Computed values

r²SCAN+SOC run on V2CS [R-3m], P substituting for S, 1 in 7 finished: average DOS within approximately ±0.4 eV of the Fermi level = 0.640 states/eV per atom
TM run on RhBiBr6 [C2] (remark: doubtful) finished: directionally averaged hole effective mass (harmonic mean) = 2.396 mₑ
SOGGA run on ZnCu4Ni4 [I4/mmm], Cu-site Au (Au_{Cu}), substituted fraction x = 1/12 finished: average DOS within approximately ±0.4 eV of the Fermi level = 1.011 states/eV per atom
PBEsol run on Hf3MgN [Cmcm], N-site As (As_{N}), dopant: As, 16.7% finished: average DOS within approximately ±0.4 eV of the Fermi level = 0.574 states/eV per atom
HSE12s run on scheelite-type VLuO4, (101) surface, 9.0 Å slab (remark: doubtful: it includes the strain energy of another functional's geometry) finished: specific surface energy = 1.00 J/m2
rev-vdW-DF2 run on Sn2BaTe3 [Pmc2_1], neutral Sn antisite on the Te site (Sn_{Te}) (next to 2 Ba and 4 Sn), calculated in a cell of 24 atoms finished: computed energy separation between the highest filled and lowest empty states = 0.000 eV
HISS run on Ni5Ru4V4 [I4/m], (100) surface, 9.2 Å slab (remark: doubtful: it includes the strain energy of another functional's geometry) finished: specific surface energy = 3.09 J/m2
HSE12s run on La4Mg3 [Cmmm] finished: average DOS within approximately ±0.4 eV of the Fermi level = 1.224 states/eV per atom
PET-OMAD-S+D3(BJ) (machine-learned potential) run on CsH [P6_3/mmc] finished: volume per atom = 27.1 Å3/atom [measured: CsH (Fm-3m): volume = 32.40 Å³/atom (diffraction)]
PBEsol run on CsBr3 [R-3m], (11-20) surface, 9.6 Å slab finished: EA = 4.31 eV
HSE06 run on Sr2Ca4La [P3m1], (11-20) surface, 7.8 Å film finished: computed VBM–CBM gap = 0.00 eV
HSE06 run on AlGa3In4As8 [Pm], neutral In vacancy (V_{In}) (site 1 of 4), vs. pure elements, 32 atoms/cell (remark: doubtful: it includes the strain energy of another functional's geometry) finished: E_form = 4.19 eV